Compound; Symmetry; Case; observed; Functional; Result
fcc iridium; Fm3̄m, no. 225; -; Ir (Fm-3m): product of resistivity and mean free path = 3.8 10⁻¹⁶ Ω m² (film, 295 K, by Fuchs' model, Fuchs-Sondheimer fit of resistivity against thickness); PBEsol; "density of states N(E) averaged over approximately E_F ± 0.2 eV 0.897 states/eV per atom; average Fermi velocity 8.010 10⁵ m/s; polarization-averaged intraband plasma energy 10.72 eV; orientation-averaged ρλ product 3.688 10⁻¹⁶ Ω m²"
Ti₂YN₃; I4/mmm, no. 139; external pressure of 1.5 GPa; -; rMS-RPBEl; density of states N(E) averaged over approximately E_F ± 0.2 eV 0.398 states/eV per atom